Simulation summary

Crystal & Symmetry & System & Method & Remark & Result & expt. \\
\hline
ZnSiN2 & R-3m & - & GGA-PBEsol & doubtful & κ_ph ∥ c at 300 K 5.625 W m⁻¹ K⁻¹ & - \\
HgCdTe2 & P-4m2 & superlattice with 2/2 periodicity & GGA-PBEsol & doubtful & κ_ph ∥ c at 300 K 1.654 W m⁻¹ K⁻¹ & - \\
GaBAs2 & P-4m2 & at 3 GPa & r²SCAN & doubtful: two programs disagree under PBEsol & κ_ph ∥ c at 300 K 55.41 W m⁻¹ K⁻¹ & - \\
AlGaAs2 & P3m1 & (0001) biaxial strain, ε = +1.5% & GGA-PBEsol & doubtful: two programs disagree under PBEsol & κ_ph ∥ c at 300 K 28.78 W m⁻¹ K⁻¹ & unstrained Al0.5Ga0.5As (alloy, F-43m): thermal conductivity = 11 W/(m K) (alloy) \\
CdMgS2 & R3m & - & GGA-PBEsol & doubtful & κ_ph ∥ c at 300 K 8.739 W m⁻¹ K⁻¹ & - \\
NbAsO5 & P4/n & - & GGA-PBEsol & doubtful & κ_ph ∥ c at 300 K 5.648 W m⁻¹ K⁻¹ & - \\
beta-cristobalite-type GeO2 & I-42d & (001) biaxial strain, ε = +3% & GGA-PBEsol & doubtful: two programs disagree under PBEsol & κ_ph ∥ c at 300 K 6.223 W m⁻¹ K⁻¹; orientation-averaged phonon thermal conductivity at 300 K for isotopically pure material 9.558 W m⁻¹ K⁻¹ & GeO2 (P42/mnm): thermal conductivity = 52.9 W/(m K) (film, 1100 nm, along c, 300 K, time-domain thermoreflectance) \\
Al3InO6 & R-3 & - & GGA-PBEsol & doubtful & κ_ph ∥ c at 300 K 8.125 W m⁻¹ K⁻¹ & - \\
CdHgS2 & P3m1 & 1 + 1 superlattice & GGA-PBEsol & doubtful & κ_ph ∥ c at 300 K 2.228 W m⁻¹ K⁻¹ & - \\
In7P2AsSb4 & R3m & - & r²SCAN & doubtful & κ_ph ∥ c at 300 K 8.470 W m⁻¹ K⁻¹ & - \\
GaZnPS & R3m & - & r²SCAN & doubtful & κ_ph ∥ c at 300 K 33.60 W m⁻¹ K⁻¹ & - \\
AlCuS2 & P-4m2 & - & r²SCAN & doubtful: two programs disagree under PBEsol & κ_ph ∥ c at 300 K 8.173 W m⁻¹ K⁻¹ & - \\
AlGaIn2O6 & P-6m2 & - & GGA-PBEsol & doubtful: two programs disagree under PBEsol & κ_ph ∥ c at 300 K 18.57 W m⁻¹ K⁻¹ & - \\
Ga5AuTe8 & P-42m & - & GGA-PBEsol & doubtful & κ_ph ∥ c at 300 K 0.996 W m⁻¹ K⁻¹; orientation-averaged phonon thermal conductivity at 300 K for isotopically pure material 1.720 W m⁻¹ K⁻¹ & - \\
SrZrO3 & R-3 & - & r²SCAN & doubtful: two programs disagree under PBEsol & κ_ph ∥ c at 300 K 6.282 W m⁻¹ K⁻¹ & SrZrO3 (Pnma): thermal conductivity = 0.0226 W/(cm K), or 2.26 W/(m K) (ceramic, 298.2 K, 88% dense) \\
In3AgP2Se2 & P-4m2 & - & GGA-PBEsol & doubtful: two programs disagree under PBEsol & κ_ph ∥ c at 300 K 1.466 W m⁻¹ K⁻¹ & - \\